Computed values

compound & symmetry & system & theory & remark & result & experiment \\
\hline
AlB2-type zirconium boride & P6/mmm & - & PET-OMat-S (machine-learned potential) & - & G$_H$ 223.4 GPa; Young's modulus (Voigt–Reuss–Hill average) 504.3 GPa; c$_{11}$ 529.5 GPa; c$_{12}$ 38.11 GPa; c$_{13}$ 123.9 GPa; c$_{33}$ 408.8 GPa & shear modulus = 220 GPa (ceramic, >95% dense), Young's modulus = 526 GPa (single crystal, 300 K, rectangular parallelepiped resonance), C11 = 567.8 GPa (single crystal, 300 K), C12 = 56.9 GPa (single crystal, 300 K), C13 = 120.5 GPa (single crystal, 300 K), C33 = 436 GPa (single crystal, 300 K, rectangular parallelepiped resonance) \\
Al2 Co3 Ga2 Mn1 & P4mm & SL with (m, n) = (2, 2) & PET-OMat-S (machine-learned potential) & - & G$_H$ 74.30 GPa; Young's modulus (Voigt–Reuss–Hill average) 192.5 GPa; ω$_{max}$(Γ) of the simulation cell 372.2 cm⁻¹; Poisson's ratio (Voigt–Reuss–Hill average) 0.295; polycrystalline longitudinal elastic wave velocity v$_l$ 5.933 km s⁻¹; aggregate shear-wave velocity V$_S$ 3.197 km s⁻¹ & - \\
cadmium diarsenide & I4$_1$22 & - & PET-MAD-S 1.6+D3(BJ) (machine-learned potential) & - & G$_H$ 20.92 GPa; Young's modulus (Voigt–Reuss–Hill average) 54.19 GPa; c$_{11}$ 51.98 GPa; c$_{12}$ 37.54 GPa; c$_{13}$ 34.79 GPa; c$_{33}$ 87.56 GPa & - \\
Cu1 Ru4 & C2/m & - & PET-OMAD-S (machine-learned potential) & - & G$_H$ 130.9 GPa; Young's modulus (Voigt–Reuss–Hill average) 335.8 GPa; ω$_{max}$(Γ) of the simulation cell 236.6 cm⁻¹; Poisson's ratio (Voigt–Reuss–Hill average) 0.282; polycrystalline longitudinal elastic wave velocity v$_l$ 6.026 km s⁻¹; aggregate shear-wave velocity V$_S$ 3.319 km s⁻¹ & - \\
O8 Si2 Sn1 Zr1 & P2/c & SL with (m, n) = (2, 2) & MACE-MPA-0+D3(BJ) (machine-learned potential) & - & G$_H$ 85.59 GPa; Young's modulus (Voigt–Reuss–Hill average) 227.1 GPa; Poisson's ratio (Voigt–Reuss–Hill average) 0.327; polycrystalline longitudinal elastic wave velocity v$_l$ 7.798 km s⁻¹; aggregate shear-wave velocity V$_S$ 3.958 km s⁻¹; θ$_D$ from elastic constants 613.4 K & - \\
Fe3 Ni1 Pd4 & I4/mmm & - & PBEsol & - & G$_H$ 88.41 GPa; Young's modulus (Voigt–Reuss–Hill average) 230.9 GPa; c$_{11}$ 268.6 GPa; c$_{12}$ 166.3 GPa; c$_{13}$ 159.0 GPa; c$_{33}$ 281.2 GPa & - \\
NaLiCa2Cl6 & R3 & 1 + 1 superlattice & MACE-MPA-0 (machine-learned potential) & - & G$_H$ 11.58 GPa; Young's modulus (Voigt–Reuss–Hill average) 29.97 GPa; ω$_{max}$(Γ) of the simulation cell 241.4 cm⁻¹; Poisson's ratio (Voigt–Reuss–Hill average) 0.294; polycrystalline longitudinal elastic wave velocity v$_l$ 4.358 km s⁻¹; aggregate shear-wave velocity V$_S$ 2.353 km s⁻¹ & - \\
Ge2 S1 Se1 Sn2 Te2 & Pm & SL with (m, n) = (1, 1) & MACE-MPA-0 (machine-learned potential) & - & G$_H$ 14.08 GPa; Young's modulus (Voigt–Reuss–Hill average) 36.76 GPa; Poisson's ratio (Voigt–Reuss–Hill average) 0.306; polycrystalline longitudinal elastic wave velocity v$_l$ 3.012 km s⁻¹; aggregate shear-wave velocity V$_S$ 1.593 km s⁻¹; θ$_D$ from elastic constants 174.6 K & - \\
Cu1 Mn1 Na1 Te2 & P3m1 & - & PBEsol & - & G$_H$ 13.87 GPa; Young's modulus (Voigt–Reuss–Hill average) 36.56 GPa; c$_{11}$ 63.51 GPa; c$_{12}$ 25.95 GPa; c$_{13}$ 20.30 GPa; c$_{33}$ 46.74 GPa & - \\
As4 Be1 Ge2 Hg1 & I$\bar{4}$ & - & MACE-MPA-0 (machine-learned potential) & - & G$_H$ 24.00 GPa; Young's modulus (Voigt–Reuss–Hill average) 63.76 GPa; c$_{11}$ 82.67 GPa; c$_{12}$ 51.32 GPa; c$_{13}$ 50.54 GPa; c$_{33}$ 85.94 GPa & - \\
lithium metathioborate & I$\bar{4}$2d & - & MACE-MPA-0 (machine-learned potential) & - & G$_H$ 39.09 GPa; Young's modulus (Voigt–Reuss–Hill average) 100.8 GPa; c$_{11}$ 140.9 GPa; c$_{12}$ 44.38 GPa; c$_{13}$ 63.54 GPa; c$_{33}$ 97.51 GPa & - \\
Na2 S2 Sr1 & P$\bar{3}$m1 & - & PET-OMat-S (machine-learned potential) & - & G$_H$ 22.41 GPa; Young's modulus (Voigt–Reuss–Hill average) 55.61 GPa; c$_{11}$ 65.98 GPa; c$_{12}$ 21.97 GPa; c$_{13}$ 22.96 GPa; c$_{33}$ 55.12 GPa & - \\
Li1 Sm1 Te2 & R$\bar{3}$m & - & PET-OMat-S (machine-learned potential) & - & G$_H$ 17.09 GPa; Young's modulus (Voigt–Reuss–Hill average) 43.33 GPa; c$_{11}$ 63.44 GPa; c$_{12}$ 19.23 GPa; c$_{13}$ 17.64 GPa; c$_{33}$ 46.83 GPa & - \\
TaTiIr10 & Pmmm & 1 + 1 superlattice & SevenNet-0 (machine-learned potential) & - & G$_H$ 61.92 GPa; Young's modulus (Voigt–Reuss–Hill average) 174.2 GPa; Poisson's ratio (Voigt–Reuss–Hill average) 0.407; polycrystalline longitudinal elastic wave velocity v$_l$ 4.437 km s⁻¹; aggregate shear-wave velocity V$_S$ 1.756 km s⁻¹; θ$_D$ from elastic constants 241.1 K & - \\
ordered Ba$_{0.5}$Sr$_{0.5}$O & P$\bar{6}$m2 & SL with (m, n) = (3, 3) & PET-OMAD-S (machine-learned potential) & - & G$_H$ 34.35 GPa; Young's modulus (Voigt–Reuss–Hill average) 89.97 GPa; Poisson's ratio (Voigt–Reuss–Hill average) 0.310; polycrystalline longitudinal elastic wave velocity v$_l$ 4.627 km s⁻¹; aggregate shear-wave velocity V$_S$ 2.429 km s⁻¹; θ$_D$ from elastic constants 306.8 K & - \\
MgAs2 & I4122 & - & LDA & - & G$_H$ 16.98 GPa; Young's modulus (Voigt–Reuss–Hill average) 45.08 GPa; c$_{11}$ 48.39 GPa; c$_{12}$ 40.27 GPa; c$_{13}$ 33.37 GPa; c$_{33}$ 89.91 GPa & - \\
Fe2 Pt2 Rh1 Ru1 & P4mm & SL with (m, n) = (1, 1) & PET-OMat-S (machine-learned potential) & not the ground state & G$_H$ 141.0 GPa; Young's modulus (Voigt–Reuss–Hill average) 341.7 GPa; Poisson's ratio (Voigt–Reuss–Hill average) 0.212; polycrystalline longitudinal elastic wave velocity v$_l$ 5.120 km s⁻¹; aggregate shear-wave velocity V$_S$ 3.096 km s⁻¹; θ$_D$ from elastic constants 430.3 K & - \\
Ca2 Ge1 N2 Rh2 Si1 & P4mm & SL with (m, n) = (1, 1) & PET-OMat-S (machine-learned potential) & - & G$_H$ 51.11 GPa; Young's modulus (Voigt–Reuss–Hill average) 132.9 GPa; ω$_{max}$(Γ) of the simulation cell 909.5 cm⁻¹; Poisson's ratio (Voigt–Reuss–Hill average) 0.300; polycrystalline longitudinal elastic wave velocity v$_l$ 5.847 km s⁻¹; aggregate shear-wave velocity V$_S$ 3.123 km s⁻¹ & - \\
Mg2LaSmCu4 & P-3m1 & 2 + 2 superlattice & SevenNet-0 (machine-learned potential) & - & G$_H$ 23.74 GPa; Young's modulus (Voigt–Reuss–Hill average) 63.32 GPa; Poisson's ratio (Voigt–Reuss–Hill average) 0.334; polycrystalline longitudinal elastic wave velocity v$_l$ 3.938 km s⁻¹; aggregate shear-wave velocity V$_S$ 1.968 km s⁻¹; θ$_D$ from elastic constants 242.0 K & - \\
Ba3 Ca4 Si2 Sn2 Sr1 & P1 & SL with (m, n) = (2, 2) & PET-OMat-S (machine-learned potential) & - & G$_H$ 18.60 GPa; Young's modulus (Voigt–Reuss–Hill average) 45.89 GPa; Poisson's ratio (Voigt–Reuss–Hill average) 0.234; polycrystalline longitudinal elastic wave velocity v$_l$ 3.769 km s⁻¹; aggregate shear-wave velocity V$_S$ 2.223 km s⁻¹; θ$_D$ from elastic constants 224.1 K & - \\
Cd3 Hg3 S4 Se2 & P1 & SL with (m, n) = (1, 1) & Stillinger-Weber (force field) & - & G$_H$ 29.48 GPa; Young's modulus (Voigt–Reuss–Hill average) 76.05 GPa; ω$_{max}$(Γ) of the simulation cell 360.9 cm⁻¹; Poisson's ratio (Voigt–Reuss–Hill average) 0.290; polycrystalline longitudinal elastic wave velocity v$_l$ 3.903 km s⁻¹; aggregate shear-wave velocity V$_S$ 2.123 km s⁻¹ & - \\
Hf4Co2NiPd & Pmm2 & 1 + 1 superlattice & PET-OMat-S (machine-learned potential) & - & G$_H$ 36.97 GPa; Young's modulus (Voigt–Reuss–Hill average) 102.6 GPa; Poisson's ratio (Voigt–Reuss–Hill average) 0.388; polycrystalline longitudinal elastic wave velocity v$_l$ 4.029 km s⁻¹; aggregate shear-wave velocity V$_S$ 1.725 km s⁻¹; θ$_D$ from elastic constants 227.3 K & - \\
wurtzite magnesium monoxide & - & - & r2SCAN & - & G$_H$ 47.55 GPa; Young's modulus (Voigt–Reuss–Hill average) 126.1 GPa; c$_{11}$ 203.8 GPa; c$_{12}$ 104.4 GPa; c$_{13}$ 99.37 GPa; c$_{33}$ 121.8 GPa & MgO (Fm-3m): shear modulus = 132 GPa (ceramic, 298 K, extrapolated to zero porosity), Young's modulus = 305 GPa (polycrystal, fully dense) \\
Be1 Ga2 Te4 & I$\bar{4}$ & - & PET-OMat-S+D3(BJ) (machine-learned potential) & - & G$_H$ 26.30 GPa; Young's modulus (Voigt–Reuss–Hill average) 64.43 GPa; c$_{11}$ 63.00 GPa; c$_{12}$ 30.07 GPa; c$_{13}$ 26.88 GPa; c$_{33}$ 58.38 GPa & - \\
Fe3 Ni1 Pt4 & I4/mmm & - & EAM (force field) & - & G$_H$ 55.05 GPa; Young's modulus (Voigt–Reuss–Hill average) 152.0 GPa; c$_{11}$ 271.4 GPa; c$_{12}$ 188.3 GPa; c$_{13}$ 194.8 GPa; c$_{33}$ 221.2 GPa & - \\
Al4 Pd1 Rh1 & P4/mmm & SL with (m, n) = (1, 1) & MACE-MPA-0 (machine-learned potential) & - & G$_H$ 35.10 GPa; Young's modulus (Voigt–Reuss–Hill average) 94.93 GPa; Poisson's ratio (Voigt–Reuss–Hill average) 0.352; polycrystalline longitudinal elastic wave velocity v$_l$ 5.475 km s⁻¹; aggregate shear-wave velocity V$_S$ 2.615 km s⁻¹; θ$_D$ from elastic constants 339.8 K & - \\
Hf1 O1 Ti1 & P2/m & SL with (m, n) = (1, 1) & SevenNet-0 (machine-learned potential) & - & G$_H$ 75.42 GPa; Young's modulus (Voigt–Reuss–Hill average) 203.5 GPa; Poisson's ratio (Voigt–Reuss–Hill average) 0.349; polycrystalline longitudinal elastic wave velocity v$_l$ 5.754 km s⁻¹; aggregate shear-wave velocity V$_S$ 2.772 km s⁻¹; θ$_D$ from elastic constants 388.0 K & - \\
Hf2RuRh & P4/mmm & 1 + 1 superlattice & PET-OMat-S (machine-learned potential) & - & G$_H$ 54.47 GPa; Young's modulus (Voigt–Reuss–Hill average) 148.7 GPa; Poisson's ratio (Voigt–Reuss–Hill average) 0.365; polycrystalline longitudinal elastic wave velocity v$_l$ 4.349 km s⁻¹; aggregate shear-wave velocity V$_S$ 2.007 km s⁻¹; θ$_D$ from elastic constants 260.6 K & - \\
C1 Cr1 Ga1 V1 & P$\bar{3}$m1 & - & PET-OMat-S (machine-learned potential) & - & G$_H$ 114.0 GPa; Young's modulus (Voigt–Reuss–Hill average) 277.3 GPa; c$_{11}$ 293.2 GPa; c$_{12}$ 76.85 GPa; c$_{13}$ 108.0 GPa; c$_{33}$ 295.1 GPa & - \\
nickel digermanide & Pnnm & - & SevenNet-0 (machine-learned potential) & - & G$_H$ 22.09 GPa; Young's modulus (Voigt–Reuss–Hill average) 62.25 GPa; ω$_{max}$(Γ) of the simulation cell 260.5 cm⁻¹; Poisson's ratio (Voigt–Reuss–Hill average) 0.409; polycrystalline longitudinal elastic wave velocity v$_l$ 4.509 km s⁻¹; aggregate shear-wave velocity V$_S$ 1.771 km s⁻¹ & - \\
Co1 Ir3 Ni1 Pt1 & Pc & SL with (m, n) = (2, 2) & PET-OMat-S (machine-learned potential) & - & G$_H$ 101.2 GPa; Young's modulus (Voigt–Reuss–Hill average) 269.0 GPa; Poisson's ratio (Voigt–Reuss–Hill average) 0.330; polycrystalline longitudinal elastic wave velocity v$_l$ 4.718 km s⁻¹; aggregate shear-wave velocity V$_S$ 2.377 km s⁻¹; θ$_D$ from elastic constants 331.2 K & - \\
Sr2Y2CuAgSeSTe4 & Amm2 & 1 + 1 superlattice & MACE-MPA-0 (machine-learned potential) & - & G$_H$ 23.11 GPa; Young's modulus (Voigt–Reuss–Hill average) 57.83 GPa; ω$_{max}$(Γ) of the simulation cell 219.1 cm⁻¹; Poisson's ratio (Voigt–Reuss–Hill average) 0.252; polycrystalline longitudinal elastic wave velocity v$_l$ 3.511 km s⁻¹; aggregate shear-wave velocity V$_S$ 2.023 km s⁻¹ & - \\